First-principles data

[DFT-r2SCAN] Pt7SnSb2 (I4/mmm): crystallographic density Dx = 15.83 g/cm3, E_compound − E_competing phases = 15 meV per atom, energy of cohesion = 5.13 eV atom⁻¹, electronic density of states at the Fermi level N(EF) = 0.21 per eV per atom
[r2SCAN+rVV10] monoclinic Ag3SeF2 (P21/c), (10-1) slab: surface energy σ = 0.56 J m-2
[DFT-r2SCAN] tetragonal Sr8Pd23AuO32 (I-4m2), (001) slab: surface energy σ = 1.91 J m-2
[DFT-r2SCAN] Hf5FeSb2 (I4/mcm), (110) surface: surface energy σ = 1.35 J m-2
[DFT-r2SCAN] monoclinic Na3BiO4 (P2/c): bulk elastic modulus = 70 GPa
[DFT-r2SCAN] Hf2Al3C4 (P63/mmc), neutral C vacancy: net moment change per monovacancy (ΔM_vac) = 0.00 Bohr magnetons
[G0W0 with spin-orbit coupling] monoclinic Ba2SrMoO6 (P21/c): calculated band gap = 4.02 eV
[HSEsol] triclinic Cs8Sm7ScGe8Se32 (P1): V/N = 30.6 Å³ per atom
[r2SCAN+rVV10] tetragonal BiIn2Te4 (I4/m): bulk elastic modulus = 20 GPa
[PET-MAD] cubic TiS2, (100) slab: non-dissociative H2 adsorption energy for structures optimised and evaluated with a machine-learning interatomic potential = -0.06 eV
[the study of doping limits (r2SCAN+rVV10, against HSE06's band edges)] monoclinic Ag2CdGeSe2S2 (C2): n-type doping limit below the CBM = 0.253 eV, p-type doping limit above the VBM = 0.31 eV
[DFT-HSE06] LaIn3S6 (P21/m): calculated minimum direct band gap = 2.05 eV, calculated Eg (with SOC) = 1.99 eV
[DFT-r2SCAN] CeMg2Rh (Cmcm), (110) surface: surface energy σ = 1.16 J m-2
[DFT-r2SCAN] orthorhombic Pt3Ge2 (Pnma), (001) slab: surface energy σ = 1.08 J m-2
[DFT-HSE06] triclinic Ag16Ge7O21(CO3) (P1), no spin: V/N = 14.6 Å³ per atom
[r2SCAN, from the Fermi surface] trigonal YHf2N3 (P-3m1): mean plasma energy ħω_p = 6.73 eV
[DFT-r2SCAN] orthorhombic Ti6SiC4 (Cmcm), (130) slab (remark: on (130), O next to Ti, H to C and Ti): activation barrier Ea for H2O(ads) dissociation calculated with the r2SCAN functional = 0.18 eV, transition-state energy ETS for dissociative adsorption of H2O (r²SCAN) = -0.741 eV
[r2SCAN+rVV10] rhombohedral AlSiS (R-3m), (0001) slab: surface energy σ = 0.12 J m-2
[r2SCAN+rVV10] Na2Mg(CO3)2 (R-3): net magnetization = 0.00 μB/atom
[DFT-r2SCAN] orthorhombic FeSi2 (Cmce), (211) slab, no spin: surface energy σ = 2.19 J m-2
[DFT-r2SCAN] hexagonal TaRu3 (P-6m2), interstitial Be atom (Be_{i}) (remark: with the framework broken): binding energy of a single interstitial Be atom = -1.22 eV
[r2SCAN+rVV10] orthorhombic IrCd7In16Ge8As32 (Fmm2): shear modulus = 29 GPa, Young modulus = 74 GPa
[r2SCAN+rVV10] rhombohedral Sc2AsS (R-3m): degree of elongation of the equilibrium particle shape = 1, flatness of the crystal's equilibrium form = 1, relative area of the most exposed facet family in the Wulff construction = 100 %, mean surface energy of the equilibrium morphology = 0.841 J m-2, formation energy of a 5 nm nanoparticle = -1.754 eV atom⁻¹, Wulff crystal sphericity = 0.81
[DFT-r2SCAN] Ba2Mg(BO3)2 (R-3m): crystallographic density Dx = 5.05 g/cm3, E_compound − E_competing phases = -32 meV per atom, energy of cohesion = 6.22 eV atom⁻¹
[DFT-HSE06] La2HfSe5 (Pnma): calculated band gap = 1.44 eV
[DFT-r2SCAN] tetragonal Ag2ZnGeS4 (I-42m): V/N = 21.4 Å³ per atom
[G0W0 with spin-orbit coupling] NaAg7Cd4Si4Te8Se8 (P1): calculated band gap = 1.46 eV
[an estimate of Ce³⁺'s light (PBEsol ΔSCF and a learned potential's force constants)] Ca2HfO4 (Pbam): estimated Stokes shift of the Ce³⁺ emission = 0.27 eV, estimated bandwidth of each component of the Ce³⁺ emission doublet at 300 K = 224 meV
[DFT-r2SCAN] hexagonal CuSb (P63/mmc), (11-22) slab: surface energy σ = 0.64 J m-2
[DFT-r2SCAN] A15 Nb3Ge, (211) slab: vacuum work function = 3.80 eV
[DFT-r2SCAN] orthorhombic Mg2HgSe3 (Cmc21): bulk elastic modulus = 49 GPa
[RPA, on RPBE's structures] L12 TmPt3, (111) slab, sites: 2: ΔE_ads of CO at the RPA level = -1.54 eV